Computed values

According to HSE, neutral V_Br (site 1 of 2) in Ag4Br3I in I-42m (32-atom supercell) has a calculated largest spacing between adjacent energy levels near the Fermi level of 2.530 eV and a calculated gap between the highest occupied and lowest unoccupied levels of 0.000 eV. Experimentally, undoped AgBr0.75I0.25 (alloy, Fm-3m) has a band gap of 2.45 eV (4.2 K, analysis of the indirect optical absorption edge).
According to WC, neutral B_i in BaMgGa3 in I-4m2 (25-atom supercell) has a DOS near E_F (about ±0.4 eV) of 0.366 states/eV per atom.
At the HSE level, Fe_Ni (16-fold site) in TaNi5 in F-43m (substitution level 1/20) (remark: doubtful: it includes the strain energy of another functional's geometry) shows a substitution energy E_sub of -1.13 eV.
At the HSE level, Pb_S in S (elemental sulfur) in P3221 (substitution level 1/54) (remark: doubtful: it relaxed to a cell whose proportions differ from the given one's by over 8%) shows a calculated largest spacing between adjacent energy levels near the Fermi level of 3.074 eV and a calculated gap between the highest occupied and lowest unoccupied levels of 3.074 eV. As measured, undoped S (orthorhombic, Fddd) has a band gap of 2.6 eV.
According to N12, a neutral Ga-on-Sc antisite (site 2 of 2) in Sc3GaAl2N6 in P-3m1 (48-atom cell, from the pure elements) (remark: doubtful: it includes the strain energy of another functional's geometry) has an E_form of 3.60 eV.
At the r²SCAN level, the (110) surface of Ba3ZnN2O in P4/mmm (5.7 Å film) shows an IP of 2.14 eV.
At the r²SCAN level, neutral V_In (next to 2 As and 2 P) in In4NP2As in Pmm2 (32-atom supercell) shows a mean outward relaxation of the nearest neighbours around the defect of -0.394 Å and a maximum displacement of a host atom from its unrelaxed position of 0.638 Å.
At the rVV10 level, a neutral Pt vacancy in Mg3Pt2PdGa3 in P31m (27-atom cell, from the pure elements) (remark: doubtful: it includes the strain energy of another functional's geometry) shows an E_form of 2.10 eV.
According to mBEEF, Sn_Si in Mg2YSi2 in P2/m (substitution level 1/12) has a DOS near E_F (about ±0.4 eV) of 0.306 states/eV per atom.
According to HSE, Sc5Si2Te2 in Cmce has a DOS near E_F (about ±0.4 eV) of 0.651 states/eV per atom.
According to r²SCAN, a neutral Nb-on-Ti antisite in Ti2NbGe2 in P4/mbm (40-atom cell, from the pure elements) has an E_form of 0.27 eV.
At the r²SCAN level, Sb_Ti in B27 titanium monosilicide (substitution level 1/16) shows a substitution energy E_sub of 5.27 eV.